Simulation summary

DFT (PBEsol) gives Zr_Na (next to 4 Al, 4 Ge, 4 Na and 1 Si) in tetragonal Na2Al2SiGe (#99) (sublattice concentration 1/8) a near-Fermi-level density of states (DOS, window half-width ≈ 0.4 eV) of 0.323 states/eV per atom.
r2SCAN meta-GGA predicts that C15 TiCo2 (#227) has a near-Fermi-level density of states (DOS, window half-width ≈ 0.4 eV) of 1.326 states/eV per atom.
r2SCAN+D3(BJ) gives Bi_Te (next to 3 Pt) in trigonal HfPtSe2Te2 (#156) (sublattice concentration 1/8) a near-Fermi-level density of states (DOS, window half-width ≈ 0.4 eV) of 0.286 states/eV per atom.
rVV10 gives v_Se⁰ (next to 3 W) in trigonal HfWS2Se2 (#156) (24-atom supercell) a near-Fermi-level density of states (DOS, window half-width ≈ 0.4 eV) of 0.290 states/eV per atom.
DFT (PBE) predicts that Pb_Al (next to 6 Al, 1 Cu and 4 Pt) in trigonal PtCuAl3 (#164) (sublattice concentration 1/18) has a near-Fermi-level density of states (DOS, window half-width ≈ 0.4 eV) of 0.233 states/eV per atom.
DFT (PBEsol) gives a neutral Co interstitial in CoNi3Si8 (Pmmm) (24-atom cell) a near-Fermi-level density of states (DOS, window half-width ≈ 0.4 eV) of 0.212 states/eV per atom.
DFT (PBE) predicts that v_Al⁰ in trigonal LaAl2Pb2 (#164) (30-atom supercell) has a near-Fermi-level density of states (DOS, window half-width ≈ 0.4 eV) of 0.494 states/eV per atom.
r2SCAN meta-GGA predicts that rhombohedral GeSb2Te4 (#166) (remark: doubtful: the average over energy may be far from the value at the Fermi level itself, and can even change the other way) has a near-Fermi-level density of states (DOS, window half-width ≈ 0.4 eV) of 0.451 states/eV per atom.
DFT-LDA gives As_Ge⁰ in tetragonal GeAlAsSe (#123) (32-atom supercell) a near-Fermi-level density of states (DOS, window half-width ≈ 0.4 eV) of 0.242 states/eV per atom.
r2SCAN meta-GGA predicts that Ta_Co⁰ (site 1 of 2) in rhombohedral TaCo2 (#166) (biaxially strained by +1% in the (111) plane, cell of 24 atoms) has a near-Fermi-level density of states (DOS, window half-width ≈ 0.4 eV) of 1.243 states/eV per atom.
WC gives β-Sn a near-Fermi-level density of states (DOS, window half-width ≈ 0.4 eV) of 0.508 states/eV per atom.
DFT (PBE) gives C_i⁰ in cubic Zn2La (#227) (24-atom supercell) a near-Fermi-level density of states (DOS, window half-width ≈ 0.4 eV) of 0.630 states/eV per atom.
GFN1-xTB (tight binding) predicts that tetragonal Ge3C (#115) has a near-Fermi-level density of states (DOS, window half-width ≈ 0.4 eV) of 0.084 states/eV per atom, a shear modulus (VRH average) of 46.77 GPa, an E_Hill of 120.6 GPa, a mixing energy relative to C and Ge in the Fd-3m structure of 783.0 meV atom⁻¹, a ν (Hill average) of 0.290 and a longitudinal sound speed in the polycrystalline material of 5.501 km s⁻¹.
r2SCAN meta-GGA gives Al_Be in B2 BeCo (sublattice concentration 1/16) a near-Fermi-level density of states (DOS, window half-width ≈ 0.4 eV) of 0.702 states/eV per atom, a spin polarization ratio near the Fermi energy of -39.66 % and a highest spin moment of any atom of 0.939 μB.
DFT (PBEsol) gives Mn substituting for W in TiW2CN2 (P-6m2) (1 in 8) (remark: doubtful) a near-Fermi-level density of states (DOS, window half-width ≈ 0.4 eV) of 0.331 states/eV per atom.
rVV10 gives Nb substituting for Hf (site 3 of 3) in Hf5Al2C3 (R-3m) (20% Nb) a near-Fermi-level density of states (DOS, window half-width ≈ 0.4 eV) of 0.307 states/eV per atom.
DFT (PBEsol) gives rhombohedral MnCo3 (#166) a near-Fermi-level density of states (DOS, window half-width ≈ 0.4 eV) of 1.344 states/eV per atom, a spin polarization ratio near the Fermi energy of -33.72 % and a highest spin moment of any atom of 2.667 μB. When Co0.75Mn0.25 (alloy, Fm-3m) is measured, the ordered moment is 0.6 μB (for Co, average moment).
r2SCAN meta-GGA gives Al substituting for Ge in NbTi3Si2Ge2 (Pmmm) (12.5% Al) a near-Fermi-level density of states (DOS, window half-width ≈ 0.4 eV) of 0.556 states/eV per atom.
r2SCAN meta-GGA predicts that Pd_Ru in B2 ZrRu (sublattice concentration 1/16) has a near-Fermi-level density of states (DOS, window half-width ≈ 0.4 eV) of 0.390 states/eV per atom.
r2SCAN meta-GGA gives v_Ti⁰ (site 2 of 3) in tetragonal Ti6InAlC2 (#123) (30-atom supercell) (remark: doubtful: the average over energy may be far from the value at the Fermi level itself, and can even change the other way) a near-Fermi-level density of states (DOS, window half-width ≈ 0.4 eV) of 0.593 states/eV per atom.
DFT-LDA predicts that a (110)-oriented surface of α-MoB (4.4 Å thin film) has a near-Fermi-level density of states (DOS, window half-width ≈ 0.4 eV) of 0.510 states/eV per atom.
DFT (PBE) gives TaW (Cmmm) a near-Fermi-level density of states (DOS, window half-width ≈ 0.4 eV) of 0.732 states/eV per atom.
r2SCAN+rVV10 predicts that monoclinic TiMoS4 (#8) has a near-Fermi-level density of states (DOS, window half-width ≈ 0.4 eV) of 0.278 states/eV per atom.
DFT (PBE) predicts that Ge_As in rhombohedral TlBPAs (#160) (doped with 7.69% germanium) has a near-Fermi-level density of states (DOS, window half-width ≈ 0.4 eV) of 0.164 states/eV per atom.